Ga2AlAs3 (space group Imm2), -0.8% uniaxial strain along [010] | PBEsol+D3(BJ) | volume per atom: 22 Å^3/atom
monoclinic TiPt2CoSi4 (space group Pm, no. 6) | MACE-MPA-0 (machine-learned potential) (remark: without LO-TO splitting) | ω_max(Γ): 392 cm-1
orthorhombic W3MoO12 (space group Pmm2, no. 25), -2.4% (001) biaxial strain | GGA-PBE (remark: doubtful) | hole effective mass mh* harmonically averaged over directions: 1.583 m0 | E(ε) − E(0): 20.05 meV atom⁻¹
trigonal Te | r2SCAN meta-GGA | Hill shear modulus: 11.36 GPa | Young's modulus (Voigt–Reuss–Hill average): 27.64 GPa | elastic modulus C11: 20.53 GPa | elastic modulus C12: 5.24 GPa | elastic modulus C13: 17.00 GPa; vs measured: shear modulus = 16.7 GPa (polycrystal, 298 K), Young's modulus = 41 GPa, C11 = 34.4 GPa (trigonal, single crystal, 298 K), C12 = 8.6 GPa (trigonal, adiabatic), C13 = 24.5 GPa (single crystal)
rhombohedral LaAlGa2O6 (space group R3, no. 146) | MACE-MPA-0 (machine-learned potential) | volume per atom: 11 Å^3/atom
tetragonal RuNiCuAl3 (space group P4mm, no. 99) | PET-OMat-S (machine-learned potential) (remark: without LO-TO splitting) | ω_max(Γ): 383 cm-1
rhombohedral BiFeO3 (space group R3c, no. 161) | SevenNet-0 (machine-learned potential) (remark: not the ground state) | volume per atom: 13 Å^3/atom; vs measured: volume = 12.36 Å³/atom (296 K, diffraction)
wurtzite ZnSe | GGA-PBE | ρ: 5.074 g/cm³ | mean NN distance: 2.483 angstrom | a-axis lattice constant: 4.050 angstrom | unit cell dimension c: 6.652 angstrom | Zn-site bond length averaged over the 4 nearest neighbours: 2.485 angstrom; vs measured: density = 5.26 g/cm³ (wurtzite, 300 K), a = 3.98, c = 6.53 Å (wurtzite)
AgSbCl4 (space group P3m1) | PBE+D3(BJ) (remark: without LO-TO splitting) | ω_max(Γ): 318 cm-1
cubic HfC (space group Fm-3m, no. 225), cell parameters taken from NbC | GGA-PBE (remark: doubtful) | elastic modulus C11: 785.8 GPa; vs measured: unstrained HfC (B1 NaCl, Fm-3m): C11 = 500 GPa (298 K)
monoclinic Au3CuSn4 (space group C2/m, no. 12) | SevenNet-0 (machine-learned potential) | volume per atom: 23 Å^3/atom
monoclinic MgSiO3 (space group C2/m, no. 12), uniaxial strain ∥ [010]: +0.75% | GGA-PBE (remark: without LO-TO splitting) | ω_max(Γ): 1004 cm-1; vs measured: unstrained MgSiO3 (R-3): highest zone-centre phonon = 802 cm⁻¹ (powder, 293 K, Raman spectroscopy)
cubic Cu (space group Fm-3m, no. 225) | WC | N(E) within ~0.2 eV of EF: 0.309 states/eV per atom | average band velocity magnitude at EF: 10.72 10⁵ m/s
InAl2BSb4 (space group P3m1) | PET-MAD-S 1.6 (machine-learned potential) | B0: 54 GPa
trigonal AlB5N6 (space group P31m, no. 157) | GGA-PBE | calculated band gap Eg: 5.2 eV
trigonal W2Mo2Se7Te (space group P3m1, no. 156), +1% (0001) biaxial strain | GFN1-xTB (tight binding) | calculated minimum vertical band gap: 1.329 eV
Ga2PAs (space group Pmn21) | r2SCAN meta-GGA | longest center-to-vertex distance in the Ga coordination polyhedron: 2.451 angstrom
rutile TiO2 (space group P42/mnm), +2.4% uniaxial strain along [001], other dimensions held | HSEsol | calculated minimum vertical band gap: 3.195 eV; vs measured: unstrained TiO2 (rutile, P42/mnm): smallest direct gap = 3.2 eV
trigonal LiCaVF6 (space group P-31c, no. 163), cell parameters taken from LiCaInF6 | GGA-PBE (remark: doubtful) | max. atomic spin moment ms: 1.534 Bohr magnetons
orthorhombic Li2VSe2 (space group I222, no. 23) | PET-OMat-S (machine-learned potential) | Hill shear modulus: 11.85 GPa | Young's modulus (Voigt–Reuss–Hill average): 31.12 GPa | largest normal-mode wavenumber at the simulation cell's Brillouin-zone center: 413.2 cm-1 | energy difference ΔE with respect to the P-4m2 arrangement having 67% dissimilar-atom pairs: -16.30 meV atom⁻¹
HfZr2S6, isolated sheet, uniaxially strained in-plane by +0.75%, normal to a shortest lattice vector | HSE06@PBE | VBM depth below vacuum: 6.9 eV
cubic NiSi2 (space group Fm-3m, no. 225), uniaxial strain ∥ [001]: -1% | revPBE (remark: without LO-TO splitting) | ω_max(Γ): 330 cm-1
monoclinic Cd2Bi2S4IBr (space group Cm, no. 8), +2.4% (001) biaxial strain | GGA-PBEsol | calculated band gap Eg: 1.6 eV
orthorhombic Nb3MoS8 (space group Pmm2, no. 25), uniaxial strain ∥ [001]: -1% | vdW-DF-C09 (remark: doubtful) | N(E) within ~0.4 eV of EF: 0.580 states/eV per atom